Computed values

## CaLaSe2 (P4/mmm), -0.75% biaxial strain in the (001) plane
PBEsol+SOC results
calculated band gap: 0.0 eV

## Ni3Au2Zn3 (P-4m2), +1.5% uniaxial strain along [001]
LDA+SOC results
calculated band gap: 0.0 eV

## Ba2ZnWO6 (R-3m)
DFT-PBEsol results
calculated band gap: 3.1 eV

## CsInS2 (R-3m)
r2SCAN0 results
calculated band gap: 3.9 eV

## In5Ga2PSb6 (R3m)
DFT-HSE06 results
calculated band gap: 0.0 eV

## Ca2NbN3 (C2/c), -2% biaxial strain parallel to (010)
vdW-DF-cx results
calculated band gap: 2.2 eV

## ordered Mg0.8Hg0.2Te (R-3m)
DFT-PBEsol results
calculated band gap: 0.0 eV

## MgIn2HfO6 (R-3)
DFT-r2SCAN results
calculated band gap: 3.2 eV

## antiperovskite Li3SeH, +1% biaxial strain parallel to (111)
GLLB-SC results
calculated band gap: 6.0 eV

## LaPdP (P63/mmc)
DFT-HSE06 results
calculated band gap: 0.0 eV

## PtPd2Ge4 (R-3m)
DFT-HSE06 results
calculated band gap: 0.0 eV

## InFeGaF6 (C2), 90° spin spiral
DFT-HSE06 results
calculated band gap: 3.6 eV

## ScTiTa2O8 (P2), in the LuScTa2O8 lattice
DFT-HSE06 results
calculated band gap: 2.5 eV

## Cr6GaGe (Pm-3), +1.2% biaxial strain parallel to (001)
DFT-r2SCAN results
calculated band gap: 0.0 eV

## Gd2Co2B3C (P1), at 3 GPa
DFT-HSE06 results
calculated band gap: 0.0 eV

## Cu2CdSnS4 (Fmm2)
DFT-HSE06 results
calculated band gap: 1.1 eV
experimental value: Cu2CdSnS4 (tetragonal, I-42m): band gap = 1.39 eV

## C2H8CoN2O4Te2 (P21/c), at 8 GPa
rVV10 results
calculated band gap: 0.5 eV

## RhCuZn4 (C2/m)
r2SCAN+SOC results
calculated band gap: 0.0 eV

## tetragonal SrTiO3 (I4/mcm), +1.5% biaxial strain in the (110) plane
DFT-HSE06 results
calculated band gap: 3.3 eV
experimental value: unstrained SrTiO3 (perovskite, I4/mcm): band gap = 3.26 eV (single crystal, 3 K, optical absorption)

## Ta3Ru3Cu4 (P3m1)
DFT-PBEsol results
calculated band gap: 0.0 eV

## NiGe2P3 (Cm)
PBEsol+DMFT results
calculated band gap: 0.0 eV

## In2Ga5PSb6 (R3m)
optPBE-vdW results
calculated band gap: 0.0 eV

## Cs2PbTe2 (Ibam), +2.4% biaxial strain in the (001) plane, other dimensions held
DFT-HSE06 results
calculated band gap: 2.1 eV

## SrCaMgPAs (Cmc21), (100)-plane biaxial strain: +3.6%, cell clamped out of plane
DFT-HSE06 results
calculated band gap: 1.9 eV